Calculated properties

N substituting for O (site 2 of 3) in RbTaP2O8 [C2/m] (1 in 24) was studied in r2SCAN, where its lattice constant a equals 8.636 Å, its cell parameter along the b axis equals 5.248 Å, its lattice parameter c equals 8.481 Å, its average distance from the dopant atom to the nearest neighboring atom equals 1.585 Å and its relative change in volume per atom equals 0.937 %. Zr6NiSi5 [C2/m] (two dopants in close proximity) was studied in HISS, where its density of states within about 0.4 eV of the Fermi energy equals 0.428 states/eV per atom. A (001) film of Y2C (about 8 Å thick) was studied in MS0, where its calculated energy gap equals 0.0 eV. Within PBEsol, ZnVO3 [Pnma] is found to have a density of states within about 0.4 eV of the Fermi energy of 0.433 states/eV per atom, a spin polarisation of the electronic states near the Fermi level of 82.94 % and a highest spin moment of any atom of 0.852 μB. Within PET-OMAD-S (machine-learned potential), the neutral iridium vacancy (V_Ir) in CaRuIrSi2 [I-4m2] (25-atom supercell, referenced to the pure elements) is found to have a defect formation enthalpy ΔHf of 3.0 eV. Within r2SCAN, ordered AlP0.8As0.2(010) [Cm] (7.8-Å-thick slab) is found to have a surface energy γ of 1.0 J/m^2. Within HSE06, thallium incorporated on the indium sublattice (Tl_In) in In2CuMnS4 [I-42m] (1/8 substitution) (remark: doubtful: the cells may differ in a second way, such as a distortion that only some of them made, so their differences needn't come from the stated change) is found to have a substitution energy E_sub of -0.9 eV. Ti2Sn(001) [I4/mmm] (4.5-Å-thick slab) was studied in r2SCAN+SOC, where its surface energy γ equals 2.5 J/m^2. Within HSE06, tin incorporated on the germanium sublattice (Sn_Ge) (site 1 of 2) in SrMgRh2Ge2 [P4mm] (1/8 substitution) (remark: doubtful: it includes the strain energy of another functional's geometry) is found to have a substitution energy E_sub of 0.3 eV. Within r2SCAN, bromine incorporated on the oxygen sublattice (Br_O) in 2H-barium nickelate [P63/mmc] (8.33% Br doping) is found to have a total spin magnetic moment of the cell of 1 μB and a highest spin moment of any atom of 0.808 μB. The (100) surface of NbPd4 [I4/m] (12.5 Å film) was studied in HSE06, where its density of states within about 0.2 eV of the Fermi energy equals 0.407 states/eV per atom. Within PBEsol, molybdenum phosphide [P-6m2] is found to have an average volume per atom of 14 A^3/atom. Experimentally, it has a volume of 14.35 Å³/atom (diffraction). Arsenic incorporated on the indium sublattice (As_In) in PdIn [Pm-3m] (1/16 substitution) was studied in r2SCAN, where its density of states within about 0.4 eV of the Fermi energy equals 0.318 states/eV per atom. Fe substituting for Co in Zr2CoNiSb2 [Fdd2] (1 in 4) was studied in PBEsol+DMFT, where its largest lasting magnetic moment of any d shell in the paramagnetic regime equals 0.146 μB and its largest instantaneous d-electron local moment equals 1.694 μB. Within HSE06, NaIn2I3 [Immm] is found to have a lattice constant a of 4.774 Å, a cell parameter along the b axis of 6.904 Å, a lattice parameter c of 14.77 Å, a mass density of 4.321 g cm⁻³, a mean distance to the closest neighbouring atom of 3.346 Å and a minimum atomic pair distance r_min of 3.255 Å. Within r2SCAN, LaO3(100) [Cmcm] (10.1-Å-thick slab) is found to have a mean distance to the closest neighbouring atom of 1.789 Å, a separation of the film's two opposite outermost atomic planes of 8.987 Å and a minimum atomic pair distance r_min of 1.288 Å.